1. monoclinic NiP₂: B3LYP theoretical direct gap E_g^dir 2.13 eV; vs experiment: optical gap 0.73 eV (298 K)
2. cubic double perovskite Ba₂MgWO₆: optB86b-vdW theoretical E_gap 2.91 eV
3. B2 ZrIr: AM05 unit cell dimension a 3.263 Å; vs experiment: a = 3.318 Å (diffraction)
4. marcasite-type FeSe2 [Pnnm]: HSEsol E_f -0.34 eV per atom; vs experiment: formation enthalpy -108.7 kJ/mol (powder, 298.15 K, assessed thermochemical data)
5. Ba₂InSbSe₅ [Cmc2₁]: r²SCAN+rVV10 binding energy per atom relative to free atoms 4.00 eV per atom
6. Mn₃Ta₂O₈ [I4₁/a]: HSEsol volume per atom 11.7 A^3/atom; vs experiment: volume 11.81 Å³/atom (100 K, diffraction)
7. linnaeite (Co₃S₄): PBE volume per atom 14.3 A^3/atom; vs experiment: volume 14.84 Å³/atom (diffraction)
8. strontianite (SrCO₃) [Pnma]: RPBE volume per atom 14.2 A^3/atom; vs experiment: volume 12.95 Å³/atom (diffraction)
9. CsSnI₃ [Pnma]: vdW-DF-cx (remark: it relaxed far from the starting structure) unit cell dimension a 8.818 Å, lattice parameter b 12.314 Å, lattice constant c 8.328 Å; vs experiment: a = 10.35, b = 4.763, c = 17.684 Å (300 K, diffraction, on the paper's own axes)
10. crednerite CuMnO₂: PBE+D3 theoretical E_gap 0.56 eV
11. hexagonal VSi₂: PBE+D3 longitudinal elastic wave velocity 9.20 km s⁻¹, transverse sound velocity 5.80 km s⁻¹, Θ_D 823 K; vs experiment: longitudinal speed of sound 8.76 km/s (by ultrasonic measurement), transverse speed of sound 5.54 km/s (by ultrasonic measurement), Debye temperature 665 K (calorimetric, low-temperature specific heat)
12. ScSI [Pmmn]: PBE+D3 E_f -1.68 eV per atom
13. URu₂Si₂ [I4/mmm]: r²SCAN+D3 μ_spin(U) 2.23 μ_B; vs experiment: ordered moment 0.03 μB (for U, approximate saturation moment)
14. Bi₂MnTe₄ [R3̄m]: vdW-DF2 (remark: without LO-TO splitting) highest-frequency Γ mode without LO–TO splitting 131 cm⁻¹
15. trigonal Li₂ZrF₆: MS2 unit cell dimension a 4.954 Å, lattice constant c 4.641 Å; vs experiment: a = 4.973, c = 4.658 Å (hexagonal)
16. VOCl [Pmmn]: revPBE (remark: it relaxed far from the starting structure) E_f -1.71 eV per atom; vs experiment: formation enthalpy -2.1 eV/atom (orthorhombic)
17. orthorhombic CaSiN₂: r²SCAN+rVV10 volume per atom 12.0 A^3/atom; vs experiment: volume 12.11 Å³/atom (150 K, diffraction)
18. YCu₂ [Imma]: r²SCAN binding energy per atom relative to free atoms 4.22 eV per atom
19. LiZnP [F4̄3m]: HSEsol theoretical direct gap E_g^dir 2.57 eV
20. Ni: r²SCAN+rVV10 unit cell dimension a 3.466 Å; vs experiment: a = 3.524 Å (fcc)
21. Mg₇Si₄O₁₄(OH)₂ [C2]: SCAN theoretical E_gap 5.37 eV
22. C15 Laves phase CeIr₂: MACE-MPA-0 (a learned potential that was trained on PBE), at its own relaxed structure and not DFT's volume per atom 18.5 A^3/atom
23. AuIn2 [Fm-3m]: HSEsol Θ_D 187 K; vs experiment: Debye temperature 187 K (CaF2 type, calorimetric, from 1.4-4.2 K heat capacity, low-temperature calorimetry)
24. grossite (CaAl₄O₇): r²SCAN+D3 unit cell dimension a 12.812 Å, lattice parameter b 8.848 Å, lattice constant c 5.434 Å, unit cell parameter beta 106.48 deg; vs experiment: a = 12.886, b = 8.883, c = 5.442 Å (295 K, powder X-ray diffraction, on the paper's own axes)
25. Ru₂VGe [Fm3̄m]: r²SCAN unit cell dimension a 5.983 Å
26. BaCuB₂O₅ [C2]: PBE0 μ_spin(Cu) 0.75 μ_B
27. hcp Tc [P63/mmc]: BEEF-vdW longitudinal elastic wave velocity 6.44 km s⁻¹, transverse sound velocity 3.43 km s⁻¹, Θ_D 466 K; vs experiment: longitudinal speed of sound 6220 m/s, or 6.22 km/s (hcp, polycrystal, 298 K), transverse speed of sound 3270 m/s (hcp, polycrystal, 298 K), Debye temperature 422 K (hexagonal)
28. rocksalt SrO [Fm3̄m]: BEEF-vdW (remark: without LO-TO splitting) highest-frequency Γ mode without LO–TO splitting 194 cm⁻¹; vs experiment: highest zone-centre phonon 227 cm⁻¹ (infrared dielectric response)
29. Na₃Si₁₇ [Fd3̄m]: r²SCAN0 E_f 0.04 eV per atom
30. A15 Cr₃Ga: r²SCANh μ_spin(Cr) 3.33 μ_B
31. YAl₂ [Fd3̄m]: PBEsol volume per atom 19.9 A^3/atom
32. CrCl2 [Pnnm]: revPBE+D3 (remark: D3 may have made this false) μ_spin(Cr) 3.30 μ_B; vs experiment: ordered moment 3.68 μB (for Cr, 4.2 K)